Computed values

formula; space group; system; theory; remark; result; lab value
WMo2Cr; F-43m; -1.5% biaxial strain in the (001) plane; DFT-PBEsol; without LO-TO splitting; highest Γ-point phonon frequency 274 1/cm; -
FeCo4Ni; P3m1; -; EAM (force field); -; average volume per atom 11 Å^3/atom; -
V3Ga; Pm-3n; on the lattice of Nb3Ga; AM05; -; magnetic moment 0.5 Bohr magnetons per atom; -
rhombohedral ZnAlAsS; R3m; -; PBEsol+D3(BJ); -; average volume per atom 21 Å^3/atom; -
monoclinic Ag2Li2ZrO4; C2/m; -; DFT (r2SCAN); -; "crystal density 5.689 g cm⁻³; mean nearest-neighbour distance 2.042 Å; a-axis lattice constant 11.53 Å; b lattice parameter 3.236 Å; c-axis length 7.303 Å; angle between the a and c axes of the conventional cell 124.4 degrees"; -
rhombohedral LuCuSe2; R-3m; -; PET-MAD-S 1.6 (machine-learned potential); -; average volume per atom 27 Å^3/atom; -
hexagonal LiO; P-62m; at p = 3 GPa; DFT-PBEsol; without LO-TO splitting; highest Γ-point phonon frequency 917 1/cm; LiO (P63/mmc) at ambient pressure: highest zone-centre phonon 790 cm⁻¹ (powder, Raman)
hexagonal SrPtZn; P-6m2; -; PET-OMAD-S (machine-learned potential); -; "C44 22.97 GPa; polycrystalline Poisson's ratio ν (Hill average) 0.342; longitudinal acoustic velocity (polycrystalline average) 3.374 km s⁻¹; transverse sound velocity v_t of the polycrystalline aggregate 1.652 km s⁻¹; Θ_D (elastic) 194.6 K"; -
SrCa2Se3; P-3m1; -; mBJ; -; conduction-band effective mass 0.46 mₑ; -
tetragonal SrAg5Cd; I-4m2; lattice fixed to that of SrAg5In; DFT-PBEsol; -; DOS near E_F (about ±0.2 eV) 0.411 states/eV per atom; -
TiIrRuCu; Pmmm; -; DFT (LDA); -; average volume per atom 13 Å^3/atom; -
Ca3MoO6; R-3; -; HSE06+BSE; -; "E_b (lowest direct exciton) 1.650 eV; optical gap (lowest bright exciton) 3.061 eV"; -
hexagonal Mo4ZnAlC2; P-6m2; -; DFT-PBEsol; -; enthalpy of formation -0.1 eV per atom; -
InAl3P4; P3m1; -; SG4; -; min. optical phonon freq. at Γ (imag. as negative) 51.72 1/cm; -
orthorhombic IF3; Cmc21; at p = 1 GPa; HLE17; -; calculated direct gap E_g,dir 1.766 eV; -
CsAuMnTe2; Cmme; on the lattice of CsAuHgTe2; MACE-MPA-0 (machine-learned potential); without LO-TO splitting; highest Γ-point phonon frequency 201 1/cm; -